In the lab, NaBiSe2 (NaCl type, disordered cations, Fm-3m) shows a density of 6.4 g/cm³ (powder, pycnometer). Within PBE, NaBiSe$_{2}$ (P3m1) is found to have a ρ$_{calc}$ of 4.708 g/cm³, a ⟨d$_{NN}$⟩ of 2.764 Å, a unit cell dimension a of 5.012 Å, a lattice parameter c of 6.322 Å and a Se–neighbour distance averaged over the 4 closest atoms of 2.897 Å.

Ti$_{2}$HfSiS$_{8}$ (Pmmm) (1/1 superlattice) was studied in PBEsol, where its ρ$_{calc}$ equals 3.999 g/cm³, its ⟨d$_{NN}$⟩ equals 2.354 Å, its unit cell dimension a equals 3.412 Å, its b-axis lattice constant equals 8.245 Å, its lattice parameter c equals 8.247 Å and its Hf–neighbour distance averaged over the 6 closest atoms equals 2.458 Å.

Within PBEsol, AuNiPdIn (P3m1) is found to have a ρ$_{calc}$ of 12.51 g/cm³, a ⟨d$_{NN}$⟩ of 2.644 Å, a unit cell dimension a of 2.925 Å, a lattice parameter c of 8.543 Å and an In–neighbour distance averaged over the 3 closest atoms of 2.590 Å.

Within PBEsol, HfGeSi$_{2}$O$_{8}$ (Imm2) (1/1 superlattice) is found to have a ρ$_{calc}$ of 6.389 g/cm³, a ⟨d$_{NN}$⟩ of 1.807 Å, a unit cell dimension a of 6.140 Å, a b-axis lattice constant of 6.367 Å, a lattice parameter c of 5.788 Å and a Ge–neighbour distance averaged over the 6 closest atoms of 1.911 Å.

EuSrAgAuAs$_{2}$ (P3m1) (1/1 superlattice) was studied in PBEsol, where its ρ$_{calc}$ equals 8.256 g/cm³, its ⟨d$_{NN}$⟩ equals 2.799 Å, its unit cell dimension a equals 4.452 Å, its lattice parameter c equals 8.136 Å, its Ag–neighbour distance averaged over the 3 closest atoms equals 2.570 Å and its Au–neighbour distance averaged over the 3 closest atoms equals 2.571 Å.

ZrTaSi$_{2}$ (Pmn2$_{1}$) was studied in PBEsol, where its ρ$_{calc}$ equals 8.471 g/cm³, its ⟨d$_{NN}$⟩ equals 2.535 Å, its unit cell dimension a equals 3.758 Å, its b-axis lattice constant equals 6.683 Å, its lattice parameter c equals 5.126 Å and its Ta–neighbour distance averaged over the 7 closest atoms equals 2.660 Å.

ZrTi (P-6m2) (3 + 3 superlattice) was studied in PBEsol, where its ρ$_{calc}$ equals 5.923 g/cm³, its ⟨d$_{NN}$⟩ equals 2.914 Å, its unit cell dimension a equals 3.037 Å, its lattice parameter c equals 14.65 Å, its Zr–neighbour distance averaged over the 12 closest atoms equals 3.087 Å and its Ti–neighbour distance averaged over the 12 closest atoms equals 2.957 Å.

Within PBE, MoWN2 (P-6m2) (4 + 4 superlattice) is found to have a ρ$_{calc}$ of 12.61 g/cm³, a ⟨d$_{NN}$⟩ of 2.176 Å, a unit cell dimension a of 2.856 Å, a lattice parameter c of 22.96 Å, a Mo–neighbour distance averaged over the 6 closest atoms of 2.183 Å and a W–neighbour distance averaged over the 6 closest atoms of 2.188 Å.

Within PBE, NiPd (P4/nmm) (2/2 superlattice) is found to have a ρ$_{calc}$ of 10.38 g/cm³, a ⟨d$_{NN}$⟩ of 2.533 Å, a unit cell dimension a of 2.707 Å, a lattice parameter c of 7.204 Å, a Pd–neighbour distance averaged over the 12 closest atoms of 2.724 Å and a Ni–neighbour distance averaged over the 12 closest atoms of 2.591 Å.

Within PBEsol, CaLaBi (Cmm2) (2 + 2 superlattice) is found to have a ρ$_{calc}$ of 6.587 g/cm³, a ⟨d$_{NN}$⟩ of 3.209 Å, a unit cell dimension a of 6.667 Å, a b-axis lattice constant of 17.40 Å, a lattice parameter c of 6.745 Å and a La–neighbour distance averaged over the 5 closest atoms of 3.327 Å.

ordered Zr$_{0.5}$Ti$_{0.5}$Se$_{2}$ (P$\bar{3}$m1) (1/1 superlattice) was studied in PBE+D3(BJ), where its ρ$_{calc}$ equals 5.638 g/cm³, its ⟨d$_{NN}$⟩ equals 2.617 Å, its unit cell dimension a equals 3.615 Å, its lattice parameter c equals 11.84 Å, its Zr–neighbour distance averaged over the 6 closest atoms equals 2.665 Å and its Ti–neighbour distance averaged over the 6 closest atoms equals 2.570 Å.

When BiFeO3 (R3c) is measured, the density is 8.4 g/cm³ and a = 5.58, c = 13.867 Å (rhombohedrally distorted perovskite, bulk, hexagonal axes). Within PBEsol, BiFeO3 (R3c) (remark: not the ground state) is found to have a ρ$_{calc}$ of 9.023 g/cm³, a ⟨d$_{NN}$⟩ of 2.030 Å, a unit cell dimension a of 5.459 Å, a lattice parameter c of 13.38 Å and a Fe–neighbour distance averaged over the 6 closest atoms of 1.964 Å.

ZrClF (P6$_{3}$/mmc) was studied in LDA, where its ρ$_{calc}$ equals 3.794 g/cm³, its ⟨d$_{NN}$⟩ equals 2.189 Å, its unit cell dimension a equals 4.222 Å, its lattice parameter c equals 8.260 Å and its Zr–neighbour distance averaged over the 2 closest atoms equals 2.065 Å.

Within PBE, LaSiGe (P2/c) (2/2 superlattice) is found to have a ρ$_{calc}$ of 5.760 g/cm³, a ⟨d$_{NN}$⟩ of 2.700 Å, a unit cell dimension a of 6.129 Å, a b-axis lattice constant of 6.137 Å, a lattice parameter c of 7.967 Å and a lattice parameter β (conventional cell) of 112.8 deg.

Measurements on Ag (Fm-3m) find a density of 10.5 g/cm³ (cubic close-packed) and a = 4.09 Å (fcc, in calcined multiphase oxide composite powder, XRD Rietveld refinement). face-centered cubic elemental silver was studied in PBEsol, where its ρ$_{calc}$ equals 10.78 g/cm³, its unit cell dimension a equals 4.051 Å and its Ag–neighbour distance averaged over the 12 closest atoms equals 2.865 Å.

When Au (Fm-3m) is measured, the density is 19.3 g/cm³ (fc cubic, 293 K) and a = 4.07 Å (cubic). Within PBE, face-centered cubic gold is found to have a ρ$_{calc}$ of 18.22 g/cm³, a ⟨d$_{NN}$⟩ of 2.939 Å, a unit cell dimension a of 4.157 Å and an Au–neighbour distance averaged over the 12 closest atoms of 2.939 Å.

Ga2AlInN2As2 (P3m1) (1 + 1 superlattice) was studied in PBE, where its ρ$_{calc}$ equals 5.178 g/cm³, its ⟨d$_{NN}$⟩ equals 2.175 Å, its unit cell dimension a equals 3.671 Å, its lattice parameter c equals 12.62 Å, its avg. NN distance (Al) equals 1.904 Å and its avg. NN distance (In) equals 2.165 Å.

Within PBEsol, Sc$_{2}$Ag$_{4}$MgAl (P4/mmm) (1/1 superlattice) is found to have a ρ$_{calc}$ of 6.676 g/cm³, a ⟨d$_{NN}$⟩ of 2.836 Å, a unit cell dimension a of 4.615 Å, a lattice parameter c of 6.687 Å, an Al–neighbour distance averaged over the 8 closest atoms of 2.822 Å and a Mg–neighbour distance averaged over the 8 closest atoms of 2.878 Å.

Within PBE, CoNiSSe (P-6m2) (2 + 2 superlattice) is found to have a ρ$_{calc}$ of 6.754 g/cm³, a ⟨d$_{NN}$⟩ of 2.390 Å, a unit cell dimension a of 3.517 Å, a lattice parameter c of 10.50 Å, a Ni–neighbour distance averaged over the 8 closest atoms of 2.490 Å and a Co–neighbour distance averaged over the 8 closest atoms of 2.450 Å.

As measured, PdSi (Pnma) has a density of 7.76 g/cm³ (MnP type) and a = 5.599, b = 3.381, c = 6.133 Å (diffraction, on the paper's own axes). MnP-type PdSi (Pnma) was studied in PBE, where its ρ$_{calc}$ equals 7.397 g/cm³, its ⟨d$_{NN}$⟩ equals 2.462 Å, its unit cell dimension a equals 5.666 Å, its b-axis lattice constant equals 3.443 Å, its lattice parameter c equals 6.191 Å and its Si–neighbour distance averaged over the 8 closest atoms equals 2.597 Å.

Pb$_{2}$Sn$_{2}$S$_{2}$TeSe (Pm) (3/3 superlattice) was studied in PBEsol, where its ρ$_{calc}$ equals 7.068 g/cm³, its ⟨d$_{NN}$⟩ equals 2.906 Å, its unit cell dimension a equals 7.340 Å, its b-axis lattice constant equals 12.77 Å, its lattice parameter c equals 7.366 Å and its lattice parameter β (conventional cell) equals 109.7 deg.

Ga$_{2}$SbBi (R3m) was studied in PBEsol, where its ρ$_{calc}$ equals 6.487 g/cm³, its ⟨d$_{NN}$⟩ equals 2.672 Å, its unit cell dimension a equals 4.397 Å, its lattice parameter c equals 21.57 Å and its Ga–neighbour distance averaged over the 4 closest atoms equals 2.694 Å.

Within r²SCAN, Co$_{2}$Pd$_{2}$BiSbAs$_{2}$ (Pmm2) (2/2 superlattice) is found to have a ρ$_{calc}$ of 9.594 g/cm³, a ⟨d$_{NN}$⟩ of 2.506 Å, a unit cell dimension a of 3.795 Å, a b-axis lattice constant of 5.424 Å, a lattice parameter c of 13.64 Å and a Sb–neighbour distance averaged over the 6 closest atoms of 2.625 Å.

Within PBE, MnFeCo$_{2}$Pt$_{2}$Ni$_{2}$ (Pmmm) (2/2 superlattice) is found to have a ρ$_{calc}$ of 12.13 g/cm³, a ⟨d$_{NN}$⟩ of 2.586 Å, a unit cell dimension a of 3.666 Å, a b-axis lattice constant of 3.730 Å, a lattice parameter c of 14.73 Å and a Mn–neighbour distance averaged over the 12 closest atoms of 2.624 Å.